Calculated properties

- VMnCuSe₄ (space group Imma): r²SCAN+rVV10 net magnetization 0.72 μ_B/atom
- Zn₃Mn₄Ba₃As₄Te₄ (space group I4̄m2): r²SCAN+rVV10 calculated electronic band gap 0.70 eV
- InCsO₂ (space group R3̄m): r²SCAN mass density 6.84 g/cm3, formation energy ΔE_cp relative to the most competing phases 46 meV per atom, crystal binding energy relative to isolated atoms 3.82 eV/atom
- Be₄ReW₂B₄ (space group I4/mmm): r²SCAN rigidity modulus 155 GPa, elastic modulus 387 GPa
- Ti₄Hf₃Na₂K₃Te₁₄ (space group P3̄m1): r²SCAN mass density 5.69 g/cm3, formation energy ΔE_cp relative to the most competing phases 41 meV per atom, crystal binding energy relative to isolated atoms 3.87 eV/atom, density of states at the Fermi energy 0.41 per eV per atom
- Cu₁₂GeV₄S₁₆ (space group R3m), (011̄2) surface plane: r²SCAN (remark: may be polar) surface formation energy 0.37 J/m2
- Ir₅CaSi₃ (space group Pnma): PET-MAD, harmonic, on a structure that the potential relaxed and DFT didn't minimum optical mode frequency at Γ from a machine-learning force field (MLFF, imaginary modes negative) 48 cm⁻¹, highest Γ-point phonon frequency without LO-TO splitting (machine-learning potential) 481 cm⁻¹, phonon ω_min over cell-doubling q (ML potential, < 0 if imaginary) 31 cm⁻¹, most negative phonon frequency (MLIP, 0 if no imaginary modes) 0 cm⁻¹, MLIP maximum phonon frequency 481 cm⁻¹, ⟨ω_ph⟩ (ML potential) 215 cm⁻¹
- Cu₂AgSbS₄ (space group I4̄2m): r²SCAN volume 20.8 Å³ per atom
- Bi2FeO5 (space group P21): r²SCAN+U mass density 8.00 g/cm3, formation energy ΔE_cp relative to the most competing phases 93 meV per atom
- TlZn2Cl5 (space group P-1): the learned potential PET-MAD, at its own relaxed structure and not DFT's equilibrium volume predicted by a machine-learned interatomic potential 27.30 Å³ per atom, formation energy ΔE_f with structures relaxed and evaluated by a machine-learned interatomic potential -1.346 eV/atom, MLIP energy above competing phases (MLIP-relaxed structures) 13 meV per atom
- BaTeO₆S (space group P2₁/c): r²SCAN+rVV10 volume 15.5 Å³ per atom
- Rh₂Y₃Sb₃ (space group R3m): r²SCAN ΔH_f -1.14 eV/atom
- RuFeY (space group Imma): r²SCAN rigidity modulus 45 GPa, elastic modulus 120 GPa
- RhTlO₃ (space group Cmcm), double counting: following, bands: r2scan, kelvin: 600: r²SCAN+DMFT at 600 K, paramagnetic largest long-lived local moment along one axis in paramagnetic DMFT 0.05 Bohr magnetons, max. local √⟨m_z²⟩ (DMFT) 1.12 Bohr magnetons
- BeSiN₂ (beryllium silicon nitride) (space group Pmc2₁): a learned potential, Reuss's bound at 300 K, on a structure that the potential relaxed and DFT didn't MLFF Reuss bound on the bulk modulus at room temperature 234.9 GPa
- LiFeRh4Ga6 (space group C2/m): r²SCAN rigidity modulus 60 GPa, elastic modulus 161 GPa
- Al₂Os₄WTa (space group P4/mmm), (1 0 2) surface plane: r²SCAN surface formation energy 3.01 J/m2
- Cr₂BiO₅ (space group P2₁/c): r²SCAN net magnetization 0.00 μ_B/atom
- Fe₅GeSi₄ (space group P3̄m1): r²SCAN net magnetization 0.00 μ_B/atom
- Sr₂HI₂ (space group P4̄m2): rev-vdW-DF2 (remark: the magnetic order is undecided) net magnetization 0.20 μ_B/atom
- B20 cobalt monogermanide (space group P2₁3): r²SCAN mass density 9.05 g/cm3, formation energy ΔE_cp relative to the most competing phases 84 meV per atom, crystal binding energy relative to isolated atoms 4.32 eV/atom, density of states at the Fermi energy 0.25 per eV per atom; vs expt.: CoGe (Ni3Sn4 type, C2/m): density = 8.24 g/cm³ (pycnometric)
- Ba2RuO6 (space group Cm): r²SCAN largest atomic magnetic moment 1.17 Bohr magnetons, saturation magnetisation μ_0M_s 0.26 T, magnitude of the spin polarization at the Fermi level 72 %, E(lowest non-FM order) − E(FM) 8 meV per magnetic atom
- Al₂MoTi₅ (space group I4/mmm): r²SCAN rigidity modulus 59 GPa, elastic modulus 154 GPa
- Rh₇Y₄Ge₆ (space group Im3̄m): revTPSS net magnetization 0.00 μ_B/atom
- Co4NiB (space group Cmcm): r²SCAN ΔH_f -0.05 eV/atom
- AlCdGeAs₃ (space group P2₁): r²SCAN+rVV10 ΔH_f -0.27 eV/atom
- RuMg₂SrH₈ (space group P3̄m1): r²SCAN ΔH_f -0.50 eV/atom
- Fe₃Sb₇O₁₄Br₂ (space group R3): r²SCAN+U+rVV10 bulk modulus 39 GPa
- HfMo3O6 (space group P2/m): r²SCAN ΔH_f -2.30 eV/atom
- CoZn2In (space group P21/c): r²SCAN largest atomic magnetic moment 1.18 Bohr magnetons, saturation magnetisation μ_0M_s 0.17 T, magnitude of the spin polarization at the Fermi level 100 %, E(lowest non-FM order) − E(FM) 36 meV per magnetic atom
- TeSeO4 (space group Pmc21): r²SCAN+rVV10 volume 14.2 Å³ per atom; vs expt.: TeSeO4 (P1): volume = 15.14 Å³/atom (diffraction)
- PbCdAs₈ (space group P1̄), (1 0 1̄) surface plane: r²SCAN+rVV10 surface formation energy 0.48 J/m2